aluminum orthophosphate (AlPO4) (space group Fddd), compare: structure by LDA -> volume V calculated within the local density approximation (LDA) 20.57 Å³/atom, LDA formation energy -2.924 eV atom⁻¹; vs measured: AlPO4 (P3121): volume = 12.89 Å³/atom (diffraction); AlPO4 (phase not stated): formation enthalpy = -1733.8 kJ/mol (single crystal, 298 K)
β-PdBi2, compare: structure by LDA -> volume V calculated within the local density approximation (LDA) 23.50 Å³/atom, LDA formation energy -0.222 eV atom⁻¹; vs measured: volume = 24.46 Å³/atom (diffraction)
Sc3Pt3AlSi2 (space group P-62m), compare: mixture by LDA -> volume V calculated within the local density approximation (LDA) 15.80 Å³/atom, LDA formation energy -1.230 eV atom⁻¹
NaC6 (space group P63/mmc), compare: mixture by LDA -> volume V calculated within the local density approximation (LDA) 10.19 Å³/atom, LDA formation energy -0.002 eV atom⁻¹
Cs2ThBr6 (space group Fm-3m), compare: mixture by LDA -> volume V calculated within the local density approximation (LDA) 35.02 Å³/atom, LDA formation energy -1.825 eV atom⁻¹
B32 LiIn, compare: mixture by LDA -> volume V calculated within the local density approximation (LDA) 18.54 Å³/atom, LDA formation energy -0.344 eV atom⁻¹; vs measured: volume = 19.53 Å³/atom (diffraction)
Al17Mo4S32 (space group R3m), compare: mixture by LDA -> volume V calculated within the local density approximation (LDA) 17.52 Å³/atom, LDA formation energy -1.112 eV atom⁻¹, LDA max. site moment 0.12 μB
Li2CdCl4 (space group P21/m), compare: mixture by LDA -> volume V calculated within the local density approximation (LDA) 20.43 Å³/atom, LDA formation energy -1.657 eV atom⁻¹
CsCu3Se2 (space group P-3m1), compare: mixture by LDA -> volume V calculated within the local density approximation (LDA) 26.81 Å³/atom, LDA formation energy -0.362 eV atom⁻¹
Ra3AsI3 (space group Pmmm), compare: mixture by LDA -> volume V calculated within the local density approximation (LDA) 46.58 Å³/atom, LDA formation energy -1.474 eV atom⁻¹
CsYCdTe3 (space group R3m), compare: structure by LDA -> volume V calculated within the local density approximation (LDA) 35.43 Å³/atom, LDA formation energy -1.056 eV atom⁻¹
calcium tetrahydroborate (Ca(BH4)2) (space group P3121), compare: structure by LDA -> volume V calculated within the local density approximation (LDA) 8.85 Å³/atom, LDA formation energy -0.419 eV atom⁻¹